Calculated properties

rock-salt ScSb (space group Fm-3m), (001) surface, 8.8 Å film by PBE => WF 4.13 eV
tetragonal Ni2CoFe2 (space group #139), (110) facet, film thickness 5.2 Å by PBEsol => WF 4.86 eV
cubic SrSi2, (001) facet, film thickness 8.2 Å by HSE06 => WF 3.57 eV
tetragonal Al2CuCo (space group #123), (110) facet, film thickness 4.0 Å by PBEsol => WF 4.76 eV
GeBiSbTe4, neutral Ge-on-Te antisite (Ge_Te) (next to 3 Bi and 3 Sb) in a sheet, 28-atom supercell by RPBE (remark: doubtful) => WF 4.56 eV
TiSi (space group Cmmm), (100) surface, 7.3 Å film by LDA => WF 4.14 eV
antifluorite Mg2Si, (110) facet, film thickness 6.7 Å by PBE+D3(BJ) (remark: doubtful) => WF 4.07 eV
orthorhombic W2Ta (space group #69), (001) facet, film thickness 20.4 Å by PW91 => WF 4.48 eV
tetragonal NiCoHfSi2 (space group #119), (100) facet, film thickness 7.4 Å by PBEsol => WF 4.52 eV
rhombohedral CuCoSi4 (space group #166), (11-20) facet, film thickness 3.9 Å by BLYP => WF 4.01 eV
tetragonal Rh2ThSi2 (space group #139), (100) facet, film thickness 4.1 Å by r²SCAN => WF 4.41 eV
FeSi-type OsSi (space group P213), (001) surface, 9.5 Å film by PBEsol => WF 4.96 eV
ZnSrPF, thin film exposing the (100) face, around 8 angstroms thick, outermost zinc swapped out for nickel by PBE => WF 3.76 eV
LaSe, thin film exposing the (110) face, around 8 angstroms thick, outermost lanthanum swapped out for lead by PBEsol => WF 3.67 eV
chi-Co3W, (0001) facet, film thickness 4.1 Å by AM05 => WF 4.74 eV
rhombohedral ordered Zr0.5Ti0.5N (space group #166), (10-10) facet, film thickness 5.4 Å by PBE => WF 3.80 eV
trigonal Nb2CN (space group #164), (10-10) facet, film thickness 5.2 Å by PBEsol => WF 3.55 eV
orthorhombic PdTh (space group #62), (001) facet, film thickness 11.6 Å by PBEsol => WF 3.14 eV
Sc2Al (space group P63/mmc), (11-20) surface, 4.9 Å film by PBE => WF 3.39 eV
MoCo, (101) film, about 8 Å thick ({111} on the underlying cubic axes), with Rh for the outermost Co by PBEsol => WF 5.22 eV
monoclinic MoTaS4 (space group #12), atomically thin sheet, thickness 1 layer by LDA => WF 6.26 eV
orthorhombic Sn2AuSb2 (space group #41), (100) facet, film thickness 13.1 Å by r²SCAN+SOC => WF 4.28 eV
orthorhombic InS (space group #58), (010) facet, film thickness 21.4 Å by PBE+D3 => WF 4.43 eV
tetragonal InYN2 (space group #141), (001) facet, film thickness 9.4 Å by rVV10 => WF 4.19 eV
hexagonal Pb2Mo (space group #181), (0001) facet, film thickness 12.6 Å by PBE (remark: doubtful: the cell's symmetry or starting geometry may have kept it from a lower structure) => WF 4.01 eV
orthorhombic ZrBaTe6 (space group #38), atomically thin sheet, 2 ML by vdW-DF-C09 (remark: doubtful) => WF 4.58 eV
cubic Ti2Ni (space group #225), (111) facet, film thickness 10.0 Å by PBE => WF 2.25 eV
α-Zr, (11-20) facet, film thickness 6.4 Å by r²SCAN+rVV10 (remark: doubtful: the cell's symmetry or starting geometry may have kept it from a lower structure) => WF 3.31 eV [measured: Zr (P63/mmc): work function = 4 eV (polycrystal, preferred literature value)]
marcasite-type RuP2, (110) facet, film thickness 7.7 Å by HSEsol => WF 4.78 eV
graphite (C) (space group #194), atomically thin sheet, 2 ML by r²SCAN (remark: doubtful) => WF 4.35 eV [measured: C (graphene, P63/mmc): work function = 4.6 eV (monolayer)]
Ge2PBr, Si atom occupying a P lattice site (Si_P) in a sheet, +2% in-plane biaxial strain, 1 in 8 substituted by PBE (remark: doubtful) => WF 5.67 eV
alpha-Ti, (0001) facet, film thickness 20.4 Å by PBE => WF 4.49 eV [measured: work function = 4.45 eV (hcp, (0001) face)]